{"formula": "orthorhombic HfZr2Ni3Al3", "sg": "Amm2", "case": "+3% biaxial strain parallel to (001)", "xc": "DFT (PBE)", "calculated band gap [eV]": 0.0}
{"formula": "MnAs", "sg": "Pnma", "case": "-0.5% biaxial strain in the (001) plane", "experiment": "unstrained MnAs (P63/mmc): band gap = 0 eV (a metal, no gap)", "xc": "DFT-LDA", "calculated band gap [eV]": 0.0}
{"formula": "trigonal YScAl2O6", "sg": "P-3m1", "xc": "DFT-LDA", "calculated band gap [eV]": 3.9}
{"formula": "trigonal TiReS3Se", "sg": "P3m1", "case": "P = 6 GPa", "xc": "PBE+D3(BJ)", "calculated band gap [eV]": 0.0}
{"formula": "WMoO6", "sg": "P4/mmm", "case": "P4/mmm order with 67% unlike pairs", "xc": "PW91", "remark": "doubtful: the gap is so narrow that the bands may be crossed or inverted", "calculated band gap [eV]": 0.0}
{"formula": "tetragonal Y2Sc5GaN8", "sg": "P4/mmm", "case": "-2% biaxial strain parallel to (001)", "xc": "HSE06 hybrid DFT", "calculated band gap [eV]": 1.1}
{"formula": "antiperovskite Sc3BPb", "case": "under +4.5% shear between [110] and [001]", "xc": "WC", "calculated band gap [eV]": 0.0}
{"formula": "FeGeSi", "sg": "Cmmm", "case": "-3% biaxial strain in the (001) plane", "xc": "r2SCAN meta-GGA", "calculated band gap [eV]": 0.0}